DFT results

| formula | symmetry | case | functional | remark | result | measured |
|---|---|---|---|---|---|---|
| MoNb2Pt | P4/mmm, No. 123 | - | PBEsol | - | V/N 16.4 A^3/atom | - |
| C15 TaV2 | Fd-3m, No. 227 | -1% uniaxial strain along [110] | r2SCAN+SOC | - | V/N 14.9 A^3/atom | unstrained TaV2 (Fd-3m): volume = 15.29 Å³/atom (diffraction) |
| Br3ClCs2Pd | Amm2, No. 38 | - | SevenNet-0 (machine-learned potential) | - | E_f -1.38 eV per atom | - |
| AsF3 | Pna21, No. 33 | at 1.5 GPa | PBEsol+D3 | - | calculated band gap 4.49 eV | - |
| TiCo3Zn2 | P4/mmm | - | PBEsol | - | DOS near EF (about ±0.2 eV) 0.627 states/eV per atom; arithmetic mean of the Voigt and Reuss shear moduli 87.31 GPa; Young's modulus E in the Hill approximation 227.5 GPa; C11 268.7 GPa; C12 167.4 GPa; C13 145.5 GPa | - |
| Mg4Nb2O9 | P63/m, No. 176 | - | PBEsol | - | arithmetic mean of the Voigt and Reuss shear moduli 65.16 GPa; Young's modulus E in the Hill approximation 166.9 GPa; C11 269.7 GPa; C12 116.2 GPa; C13 59.48 GPa | - |
| Co7Ir | Fm-3m, No. 225 | - | PET-OMat-S (machine-learned potential) | - | arithmetic mean of the Voigt and Reuss shear moduli 95.71 GPa; Young's modulus E in the Hill approximation 241.5 GPa; C11 241.5 GPa; C12 132.8 GPa; C44 139.7 GPa; Poisson's ratio (Hill) 0.262 | - |
| La3YO8 | Cm | - | HSE06 | - | average distance from La to its 4 nearest neighbors 2.361 angstrom; average distance from Y to its 4 nearest neighbors 2.266 angstrom | - |
| O5SnW | Amm2, No. 38 | - | r2SCAN | doubtful: the gap is so narrow that the bands may be inverted | conduction-band effective mass 0.29 m0 | - |
| AuO4Sb | I-4, No. 82 | - | PBEsol | - | V/N 15.2 A^3/atom | - |
| GaIn2Te3 | P-3m1, No. 164 | +2% biaxial strain in the (0001) plane, other dimensions held | r2SCAN | - | DOS near EF (about ±0.2 eV) 0.396 states/eV per atom; orientationally averaged unscreened plasma frequency 4.637 eV; ħω_p,ab 4.588 eV; mean ρ0 × λ over crystal directions 18.72 10⁻¹⁶ Ω m²; resistivity–mean free path product in the basal plane 18.80 10⁻¹⁶ Ω m²; out-of-plane (c-axis) ρλ product 18.56 10⁻¹⁶ Ω m² | - |
| Al3As2P | I-4m2, No. 119 | at 3 GPa | HSE06 | - | calculated smallest direct gap 2.502 eV | - |
| MoN3Ta2 | R32, No. 155 | +2% uniaxial strain along [0001] | r2SCAN+SOC | - | V/N 10.7 A^3/atom | - |
| BaY2O4 | Cmcm | on the lattice of BaLa2O4 | HSE12s | - | calculated band gap 4.81 eV | - |
| Br3ClF4Rb2Sc2 | I4mm, No. 107 | -1.5% biaxial strain in the (001) plane | PBEsol | - | V/N 23.7 A^3/atom | - |
| MgRu4Zr | F-43m, No. 216 | - | r2SCAN+rVV10 | - | E_f -0.14 eV per atom | - |
| Ca2PbSe2SrTe2 | P2/m, No. 10 | - | r2SCAN-L | - | enthalpy of mixing ΔH_mix from the P2/m end members SrCa2PbTe4 and SrCa2PbSe4 50.20 meV/atom | - |
| Bi4GeHg2Si | I-4, No. 82 | - | r2SCAN | - | calculated density 8.043 g/cm³; average nearest-neighbor distance ⟨dNN⟩ 2.767 angstrom; lattice parameter a 6.617 angstrom; unit-cell edge length c 12.62 angstrom; Bi-site bond length averaged over the 4 nearest neighbours 2.824 angstrom | - |
| Cu2S3SeSnZn | Cm, No. 8 | - | PBEsol | - | polycrystalline longitudinal sound velocity 4.784 km/s; S-wave velocity of the polycrystalline material 2.395 km/s; Debye temperature ΘD from the average sound velocity 293.8 K | - |
| N3NbVZr | Cm, No. 8 | - | HSE06 | - | calculated band gap 0.00 eV | - |
| Y2InSe | R-3m | - | PBEsol | - | V/N 25.6 A^3/atom | - |
| Ag3NbSe3Te | R3m, No. 160 | - | r2SCAN | - | lowest optical phonon frequency at Γ (imaginary shown as negative) 37.51 1/cm; average electronic part of the relative permittivity 5.696; zero-frequency electronic refractive index (directional average) 2.387 | - |
| S4Sc2Zr | Cmmm, No. 65 | - | HSE06 | - | lowest optical phonon frequency at Γ (imaginary shown as negative) 114.8 1/cm | - |
| In2GaAl3As6 | C222 | - | PBEsol | - | E_f -0.33 eV per atom | - |